Within HSE06, orthorhombic Cu4Si (No. 74) is found to have a theoretical energy gap of 0.0 eV.

rhombohedral CaPd4Zn2In (No. 166) was studied in r2SCAN, where its theoretical energy gap equals 0.0 eV.

Within r2SCAN+rVV10, tetragonal Ba2RhZnN (No. 123) is found to have a theoretical energy gap of 0.0 eV.

Within HSE06, trigonal RbEu2Cl6 (No. 162) is found to have a theoretical energy gap of 0.0 eV.

tetragonal WFe2Ir (No. 123) was studied in r2SCAN, where its theoretical energy gap equals 0.0 eV.

orthorhombic SiH2S (No. 59) was studied in HSE06, where its theoretical energy gap equals 4.3 eV.

KLi2ScCl6 (R3) was studied in r2SCAN, where its theoretical energy gap equals 4.5 eV.

tetragonal Ce4O4I3Br (No. 99) was studied in r2SCAN+rVV10, where its theoretical energy gap equals 0.4 eV.

orthorhombic LiNb3O8 (No. 63) was studied in HSE06, where its theoretical energy gap equals 4.2 eV. Experiment gives LiNb3O8 (P21/c) a band gap of 3.76 eV (powder, diffuse reflectance).

Within GW (G0W0@r2SCAN), tetragonal Mg2CdZnSe4 (No. 121) is found to have a theoretical energy gap of 3.3 eV.

trigonal Ba2Cd2O2SeS (No. 156) was studied in HSE06, where its theoretical energy gap equals 2.6 eV.

Within r2SCAN, cubic ScIrPdZn (No. 216) is found to have a theoretical energy gap of 0.0 eV.

Within HSE06, monoclinic Rb3K4AgF8 (No. 12) is found to have a theoretical energy gap of 5.3 eV.

orthorhombic GdNi5Si3 (No. 62) was studied in r2SCAN, where its theoretical energy gap equals 0.0 eV.

Within HSE06, monoclinic Ba2NpMoO6 (No. 12) is found to have a theoretical energy gap of 1.3 eV.

rhombohedral NaNi(NO3)2 (No. 148) was studied in r2SCAN+U, where its theoretical energy gap equals 0.0 eV.

Within HSE06, monoclinic Ni3PtO6 (No. 14) is found to have a theoretical energy gap of 0.0 eV.

Within HSE06, tetragonal Eu2SiO3Cl2 (No. 87) is found to have a theoretical energy gap of 3.0 eV.

Within HSE06, LiRaCuF6 (P312) is found to have a theoretical energy gap of 4.1 eV.

Within HSE06, PbBi2O4 (C2/m) is found to have a theoretical energy gap of 2.9 eV.

Within r2SCAN, rhombohedral ZrW2Mn9 (No. 166) is found to have a theoretical energy gap of 0.0 eV.

tetragonal CsRb2AsS4 (No. 121) was studied in HSE06, where its theoretical energy gap equals 3.3 eV.

Within HSE06, Cs2LaBiSe4 (P2/m) is found to have a theoretical energy gap of 2.3 eV.

Within r2SCAN+rVV10, monoclinic Na3Sc2SbTe6 (No. 12) is found to have a theoretical energy gap of 1.6 eV.